According to r²SCAN, Mn3PdP4 (space group P21/m) has a maximum atomic magnetic moment μ_max of 2.35 μB, a μ0M of 0.00 T, an abs(P(EF)) of 0.00 % and an energy of the lowest non-ferromagnetic order relative to the ferromagnetic state of -36 meV per magnetic atom.
At the r²SCAN level, orthorhombic Cu2O4Ru (space group Imm2) shows a maximum atomic magnetic moment μ_max of 0.57 μB, a μ0M of 0.14 T and an abs(P(EF)) of 55 %.
At the r²SCAN level, rhombohedral Co6CrSiW4 (space group R-3m) (remark: the magnetic order is undecided) shows a maximum atomic magnetic moment μ_max of 0.12 μB, a μ0M of 0.00 T, an abs(P(EF)) of 1 % and an energy of the lowest non-ferromagnetic order relative to the ferromagnetic state of 0.0 meV per magnetic atom.
At the r²SCAN+rVV10 level, tetragonal FeMgMnS3 (space group P4/nmm) shows a maximum atomic magnetic moment μ_max of 4.36 μB, a μ0M of 0.00 T, an abs(P(EF)) of 0.00 % and an energy of the lowest non-ferromagnetic order relative to the ferromagnetic state of -205 meV per magnetic atom.
According to r²SCAN, triclinic BaCr2Te4 (space group P-1) (remark: the magnetic order is undecided) has a maximum atomic magnetic moment μ_max of 3.40 μB, a μ0M of 0.31 T, an abs(P(EF)) of 96 % and an energy of the lowest non-ferromagnetic order relative to the ferromagnetic state of 0.0 meV per magnetic atom.
At the r²SCAN level, hexagonal HfNSc2 (space group P63/mmc) (remark: the magnetic order is undecided) shows a maximum atomic magnetic moment μ_max of 0.40 μB, a μ0M of 0.13 T, an abs(P(EF)) of 11 % and an energy of the lowest non-ferromagnetic order relative to the ferromagnetic state of 0.0 meV per magnetic atom.
At the r²SCAN level, pyrochlore Lu2O7V2 shows a maximum atomic magnetic moment μ_max of 0.83 μB, a μ0M of 0.19 T, an abs(P(EF)) of 100 % and an energy of the lowest non-ferromagnetic order relative to the ferromagnetic state of 9 meV per magnetic atom. When it is measured, the ordered moment is 0.95 μB (powder, for V, 5 K, SQUID saturation moment per V) and the saturation moment per atom is 0.169 μB (pyrochlore, 4.2 K).
According to r²SCAN+rVV10, orthorhombic BiIrO6Sc (space group Pna21) has a maximum atomic magnetic moment μ_max of 0.95 μB, a μ0M of 0.00 T and an energy of the lowest non-ferromagnetic order relative to the ferromagnetic state of -145 meV per magnetic atom.
At the HSE level, triclinic Ag2Cu3O6 (space group P-1) shows a maximum atomic magnetic moment μ_max of 0.67 μB and a μ0M of 0.08 T.
According to r²SCAN, orthorhombic SiY4Zr (space group Cmcm) (remark: the magnetic order is undecided) has a maximum atomic magnetic moment μ_max of 0.55 μB, a μ0M of 0.05 T, an abs(P(EF)) of 37 % and an energy of the lowest non-ferromagnetic order relative to the ferromagnetic state of 1 meV per magnetic atom.
According to HSE, triclinic MgO12V5 (space group P1) (remark: the magnetic order is undecided) has a maximum atomic magnetic moment μ_max of 1.47 μB, a μ0M of 0.14 T and an energy of the lowest non-ferromagnetic order relative to the ferromagnetic state of 0.0 meV per magnetic atom.
At the HSE level, triclinic Li4NbO5 (space group P-1) (remark: the magnetic order is undecided) shows a maximum atomic magnetic moment μ_max of 0.71 μB, a μ0M of 0.12 T and an energy of the lowest non-ferromagnetic order relative to the ferromagnetic state of -1 meV per magnetic atom.
According to revTPSS, monoclinic Na2Se6SrTi3 (space group C2/m) (remark: the magnetic order is undecided) has a maximum atomic magnetic moment μ_max of 0.99 μB, a μ0M of 0.04 T, an abs(P(EF)) of 6 % and an energy of the lowest non-ferromagnetic order relative to the ferromagnetic state of -9 meV per magnetic atom.
According to r²SCAN+rVV10, orthorhombic CrCuMgTe3 (space group Pmmm) has a maximum atomic magnetic moment μ_max of 3.51 μB, a μ0M of 0.00 T, an abs(P(EF)) of 0.00 % and an energy of the lowest non-ferromagnetic order relative to the ferromagnetic state of -122 meV per magnetic atom.
At the r²SCAN level, tetragonal Mn4N4Nb (space group P-42m) (remark: the magnetic order is undecided) shows a maximum atomic magnetic moment μ_max of 3.58 μB, a μ0M of 0.00 T and an abs(P(EF)) of 0.00 %.
According to r²SCAN+U, monoclinic Mo3O5 (space group C2/c) has a maximum atomic magnetic moment μ_max of 1.62 μB, a μ0M of 0.00 T, an abs(P(EF)) of 0.00 % and an energy of the lowest non-ferromagnetic order relative to the ferromagnetic state of -251 meV per magnetic atom.